Computed values

PBE run on Sr2InTaO6 (C2/m), +3% biaxial strain in the (100) plane finished: a-axis lattice constant = 9.991 Å, unit cell dimension b = 5.978 Å, c = 6.007 Å, mass density = 6.550 g/cc, average nearest-neighbor distance ⟨dNN⟩ = 2.138 Å, distance from strontium to the closest atom in its first coordination shell = 2.572 Å
PBEsol run on GeSe₄Sn (P2₁/c), -0.8% strain applied along the [010] axis finished: a-axis lattice constant = 6.774 Å, unit cell dimension b = 6.596 Å, c = 6.930 Å, mass density = 5.471 g/cc, average nearest-neighbor distance ⟨dNN⟩ = 2.563 Å, distance from germanium to the closest atom in its first coordination shell = 2.759 Å
HSE06 run on Bi₃SbTe₆, ultrathin sheet finished: EA = 4.19 eV
MACE-MPA-0 (machine-learned potential) run on AgAuY2O4 (P-6m2) finished: K0 = 105 GPa
PBEsol run on BaPbPBr (Pmm2) finished: enthalpy of formation = -0.77 eV atom⁻¹
r2SCAN run on MgSO4 (Cmcm) finished: mass density = 2.917 g/cc, average nearest-neighbor distance ⟨dNN⟩ = 1.558 Å, a-axis lattice constant = 6.399 Å, unit cell dimension b = 7.053 Å, c = 6.073 Å, avg. NN distance at the Mg site (8 neighbors) = 2.315 Å [experiment: density 2.93 g/cm³, a = 5.169, b = 7.868, c = 6.467 Å (4.2 K, neutron powder diffraction, on the paper's own axes)]
r2SCAN run on CdMg₂S₃SeZn (Cm), +2.4% equibiaxial strain in (001) finished: a-axis lattice constant = 8.300 Å, unit cell dimension b = 8.291 Å, c = 5.479 Å, mass density = 3.537 g/cc, average nearest-neighbor distance ⟨dNN⟩ = 2.432 Å, distance from sulfur to the closest atom in its first coordination shell = 2.376 Å
PET-OMAD-S+D3(BJ) (machine-learned potential) run on Ga₂SSe (R3m) finished: K0 = 41 GPa